1. cobalt indium oxide Co4InO8 (No. 216): r²SCAN lattice constant a 8.148 Å
2. YZnPS, two-dimensional crystal: r²SCAN ionization energy 6.46 eV
3. intermetallic ScZrBi(001) (No. 129), film thickness 7.9 Å: MACE-MPA-0 (machine-learned potential) surface energy 0.67 J/m2
4. LaNiGe3 (I4mm), Si substituting for Ge (5-fold site), 1 in 15: LDA electronic DOS in a window of about ±0.4 eV centered on the Fermi energy 0.280 states/eV per atom
5. In2Ga5PAs6 (No. 160): HSE06 computed largest spacing between adjacent energy levels near the Fermi level 0.706 eV, computed energy gap between occupied and unoccupied states 0.706 eV
6. intermetallic Y2ScRh3 (No. 123): r²SCAN heat of formation -0.94 eV atom⁻¹
7. intermetallic TiCoAl2 (No. 123), neutral antisite Co on the Ti sublattice, 32-atom cell, μi = μi(pure element): HSE06 (remark: doubtful: it includes the strain energy of another functional's geometry) E_form -1.80 eV
8. CaPt2GaSi (Cmme), Zn substituting for Pt (5-fold site), 1 in 12: PBEsol electronic DOS in a window of about ±0.4 eV centered on the Fermi energy 0.488 states/eV per atom
9. barium hafnium vanadium oxide Ba3Hf2VO9 (No. 164), neutral Cu at an interstitial site, 30-atom cell, μi = μi(pure element): r²SCAN (remark: doubtful) E_form 4.01 eV
10. intermetallic Mg3Y3PtPd2(10-10) (No. 189), film thickness 6.3 Å: r²SCAN computed band gap 0.00 eV
11. barium indium tantalate (Ba2InTaO6) (No. 225): PBEsol lattice constant a 8.270 Å [experiment: a = 8.282 Å]
12. PrCoGe3 (I4mm): SOGGA electronic DOS in a window of about ±0.2 eV centered on the Fermi energy 1.860 states/eV per atom, spin polarisation in the vicinity of the Fermi level 80.40 %, highest spin magnetic moment among all atomic sites 1.901 μ_B
13. B-diniobium pentoxide (No. 15), Y dopant on a Nb site, on 1 of 8 sublattice sites: MS-B86bl (remark: doubtful: it includes the strain energy of another functional's geometry) substitution energy E_sub 2.55 eV
14. InGa5TeSe5 (Cm): r2SCAN+D3(BJ) lattice constant a 16.63 Å, unit-cell parameter b 3.855 Å, cell parameter along the c axis 12.11 Å, volumetric mass density 5.160 g/cm^3, average nearest-neighbor distance 2.479 Å, β (conventional cell) 125.2 °
15. LaYS2 (R-3m), (11-20) surface, 3.9 Å film: BLYP (remark: doubtful) electronic DOS in a window of about ±0.2 eV centered on the Fermi energy 0.983 states/eV per atom
16. intermetallic Y3PtAu2In3(10-10) (No. 189), film thickness 6.6 Å: HSE06 computed band gap 0.00 eV
17. Zr3Se4Te2, neutral Se vacancy (site 1 of 2) in a sheet, 27-atom cell: HSE06 CBM depth below vacuum 4.65 eV
18. orthorhombic caesium lead bromide: PBEsol volume per atom 36.7 A^3/atom [experiment: volume = 39.83 Å³/atom (diffraction)]
19. ordered In0.5Al0.5S(110) (No. 12), film thickness 5.1 Å: r²SCAN computed band gap 2.97 eV
20. CeTeCl, (001) thin film, ca. 8 Å thick, outermost tellurium exchanged for sulfur: HSE12s highest spin magnetic moment among all atomic sites 0.993 μ_B
21. TiNb5Ni6 (Immm): r²SCAN volumetric mass density 8.519 g/cm^3, average nearest-neighbor distance 2.510 Å, lattice constant a 4.261 Å, unit-cell parameter b 6.559 Å, cell parameter along the c axis 12.06 Å, average distance between Ni and its 13 nearest neighbours 2.754 Å
22. InBiTe2 (R-3m), (11-20) surface, 4.5 Å film: r²SCAN ionization energy 4.57 eV
23. NbW3Se5Te3 (P1), Cl substituting for Se (site 5 of 5), 1 in 10: rVV10 electronic DOS in a window of about ±0.4 eV centered on the Fermi energy 0.391 states/eV per atom
24. AlB2-type TiB2 (P6/mmm), Se substituting for B, 1 in 16: SCAN (remark: doubtful: it includes the strain energy of another functional's geometry) substitution energy E_sub 6.63 eV